| Formula | Space group | System | Method | Remark | Result | measured |
|---|---|---|---|---|---|---|
| RhCo2 | P4/nmm | (100) surface, 10.3 Å film | HSE06 | - | electronic density of states near the Fermi level (within about 0.2 eV) 0.360 states/eV per atom; spin polarisation of the electronic states near the Fermi level -32.94 %; largest atomic spin magnetic moment 2.212 μ_B | - |
| trigonal Mn2CdBr6 | P-31m | 2D slab, number of layers: 1 | HISS | - | IP 7.92 eV | - |
| orthorhombic Mo2Ti2CN | Imm2 | (010)-oriented surface, 6.3 Å thick | r2SCAN | - | electronic density of states near the Fermi level (within about 0.2 eV) 0.825 states/eV per atom | - |
| CsCl-type RhIn | Pm-3m | Zr substituting for In, 6.25% Zr | r2SCAN+SOC | - | electronic density of states near the Fermi level (within about 0.4 eV) 0.493 states/eV per atom | - |
| tetragonal PH4Br | P4/nmm | 2D slab, thickness of 2 layers | rVV10 | - | CBM depth below vacuum 3.62 eV | - |
| Lu2MnSe4 | I41/amd | Hf substituting for Lu, 1 in 8 | SevenNet-l3i5 (machine-learned potential) | - | energy of substitution 1.14 eV | - |
| orthorhombic BiCu2AgSe4 | Fmm2 | - | HISS | - | cell volume per atom 24.9 Å^3/atom | - |
| wurtzite AlN | - | Pd-on-Al substitution, 1-in-36 replacement | HLE16 | - | net spin magnetisation per cell 3 μ_B; largest atomic spin magnetic moment 1.148 μ_B | - |
| alpha-MoNiO4 | - | Fe-on-Ni substitution (site 2 of 2), 1-in-4 replacement | HSE06 | doubtful: it includes the strain energy of another functional's geometry | energy of substitution -0.19 eV | - |
| tetragonal BiOBr | P4/nmm | - | PET-MAD-S 1.6+D3(BJ) (machine-learned potential) | - | cell volume per atom 20.8 Å^3/atom | volume = 20.64 Å³/atom (diffraction) |
| monoclinic GaCu4Ge | C2/m | neutral Ga-on-Cu antisite (next to 7 Cu, 4 Ga and 1 Ge), 24-atom cell, μi = μi(pure element) | HSE06 | doubtful: it includes the strain energy of another functional's geometry | energy of formation 0.55 eV | - |
| tetragonal InCu4Ti3 | P4/mmm | - | PBEsol+DMFT | - | largest persistent d-electron local moment in the paramagnet 0.718 μ_B; largest equal-time local magnetic moment of any d shell 1.756 μ_B | - |
| monoclinic TaVO4 | P2_1/c | (010)-oriented surface, 7.0 Å thick | GAM | - | CBM depth below vacuum 5.26 eV | - |
| tetragonal RhSbO4 | I4_1md | (110)-oriented surface, 11.6 Å thick | r2SCAN | - | CBM depth below vacuum 5.79 eV | - |
| monoclinic TaWAs3 | C2/m | (001)-oriented surface, 8.0 Å thick | HSE06 | - | vacuum work function 4.62 eV | - |
| InSb5Te9 | Cm | Br substituting for Te (site 4 of 9), 11.1% Br | rVV10 | - | electronic density of states near the Fermi level (within about 0.4 eV) 0.242 states/eV per atom | - |
| monoclinic CdNa2SiSe2S2 | C2 | - | AM05 | - | calculated VBM–CBM gap 2.04 eV | - |
| α-V2O5 | Pmmn | Te substituting for V, 1 in 8 | r2SCAN | doubtful | largest atomic spin magnetic moment 0.408 μ_B | - |
| tetragonal IrMgSrGe2 | I-4m2 | neutral Ge-on-Ir antisite, calculated in a cell of 25 atoms | PBEsol | - | electronic density of states near the Fermi level (within about 0.4 eV) 0.437 states/eV per atom | - |
| rhombohedral HgBe3Te3S | R3m | - | HSE06 | - | calculated VBM–CBM gap 1.69 eV | - |
| HgSbTeI | Cm | (010) surface, 8.5 Å film | LDA | doubtful: it includes the strain energy of another functional's geometry | E_surf 0.39 J m⁻² | - |
| trigonal TaHf2S4Se2 | P3m1 | neutral Se-on-Ta antisite, 36-atom cell, μi = μi(pure element) | OFR2 | doubtful: it includes the strain energy of another functional's geometry | energy of formation 3.26 eV | - |
| monoclinic ScSeS | C2/m | (001)-oriented surface, 5.0 Å thick | r2SCAN | - | IP 5.50 eV | - |
| tetragonal VNbO5 | P4/nmm | neutral native vanadium interstitial, calculated in a cell of 28 atoms | r2SCAN | - | net spin magnetisation per cell 4.999 μ_B; largest atomic spin magnetic moment 2.076 μ_B | - |